Simulation summary

Bi3SbTe6, As substituting for Te (site 4 of 6) in a sheet, 1 in 12
functional: PBE
work function: 5.22 eV

Ba2TaSnO6 (space group Fm-3m)
functional: WC
average volume per atom: 14.9 Å^3/atom

SnO (space group Pnma), atomically thin sheet, 3-layer
functional: LDA
EA: 3.47 eV
observed: SnO (P4/nmm): electron affinity 3.8 eV (printed film about 4 nm thick, UPS)

Zr3ClF5, atomically thin sheet
functional: PBEsol+SOC
EA: 2.76 eV

InGaPSb (space group R3m), Zn replacing Ga, site fraction 1/7
functional: PBE
unit-cell parameter a: 4.239 Å
cell parameter along the c axis: 21.61 Å
average distance from the dopant site to its 4 nearest neighbors: 2.572 Å
atomic volume change ΔΩ/Ω0: -1.315 %

TiMo3Ge8 (space group Pm)
functional: PBE+rVV10L
density of states N(E) averaged over approximately EF ± 0.4 eV: 0.366 states/eV per atom

In2GaAs3 (space group Cm)
functional: PBE
unit-cell parameter a: 15.86 Å
b-axis lattice constant: 4.258 Å
cell parameter along the c axis: 10.18 Å

monoclinic ZrO2 (010) (space group P21/c), t_film = 7.9 Å
functional: PBE
calculated lowest direct bandgap: 2.036 eV
observed: bulk ZrO2 (monoclinic, P21/c): smallest direct gap 5.3 eV (electron energy loss spectroscopy)

TiO2-II (001) (space group Pbcn), t_film = 9.8 Å
functional: LDA
ionization energy: 7.28 eV
observed: TiO2 (P42/mnm): ionisation energy 7.36 eV (single crystal, (001) face, photoelectron spectroscopy)

KScO2 (11-20) (space group R-3m), t_film = 8.0 Å
functional: PBEsol
ionization energy: 3.69 eV

WGeSi (space group I4mm)
functional: r2SCAN
density of states N(E) averaged over approximately EF ± 0.4 eV: 0.149 states/eV per atom

ordered Sn0.5Ge2.5N4 (space group Pm)
functional: PBEsol
ρ_calc: 5.411 g cm⁻³
mean nearest-neighbour distance: 1.851 Å
unit-cell parameter a: 8.105 Å
b-axis lattice constant: 3.139 Å
cell parameter along the c axis: 8.201 Å
∠(a, c) of the conventional cell: 119.1 deg

ScCu3 (100) (space group I4/mmm), t_film = 3.9 Å
functional: PBE
mean nearest-neighbour distance: 2.561 Å
vertical distance between the film's topmost and bottommost nuclei: 2.481 Å
separation of the closest pair of atoms: 2.542 Å

NbW3S8 (space group P-6m2)
functional: LDA
remark: doubtful
density of states N(E) averaged over approximately EF ± 0.4 eV: 0.187 states/eV per atom

cubic CsO4Cl (space group F-43m), (110) surface, 11.4 Å film
functional: PBE
remark: doubtful: the cells may differ in a second way, such as a distortion that only some of them made, so their differences needn't come from the stated change
mean nearest-neighbour distance: 1.760 Å
vertical distance between the film's topmost and bottommost nuclei: 10.72 Å

Ag3Zn3Ga2 (space group Amm2)
functional: RPBE
density of states N(E) averaged over approximately EF ± 0.4 eV: 0.261 states/eV per atom

Sr2CN2Cl2 (010) (space group C2/m), t_film = 10.6 Å
functional: revPBE+D3(BJ)
calculated band gap: 3.22 eV

ordered Ge1.5Si1.5N4 (space group R-3m)
functional: PBEsol
calculated largest eigenvalue gap in the neighborhood of the Fermi level: 2.576 eV
calculated HOMO-LUMO energy gap ΔEHL: 2.576 eV

AuCu3 (space group R-3m), (11-20) surface, 5.4 Å film
functional: PBE
remark: doubtful: the k-mesh, or the interpolation on it, may be too coarse
work function: 4.33 eV

GeBiSbTe4 (space group R3m), neutral Te-on-Bi antisite, 28-atom supercell, elemental reference states
functional: LDA
remark: doubtful: it includes the strain energy of another functional's geometry
formation energy E_f: 1.08 eV

Ba2MoWO8 (space group I-4)
functional: PBEsol
E_form: -2.64 eV per atom

ZnSiN2 (space group P3m1), (11-20) surface, 9.1 Å film
functional: HSEsol
calculated lowest direct bandgap: 2.305 eV

CaWO4 (space group I41/a), (001) surface, 5.8 Å film
functional: HSE06@PBE
EA: 2.67 eV

Cd3SeS2 (space group Imm2), Br replacing S, site fraction 1/10
functional: LDA
calculated largest eigenvalue gap in the neighborhood of the Fermi level: 0.566 eV
calculated HOMO-LUMO energy gap ΔEHL: 0.000 eV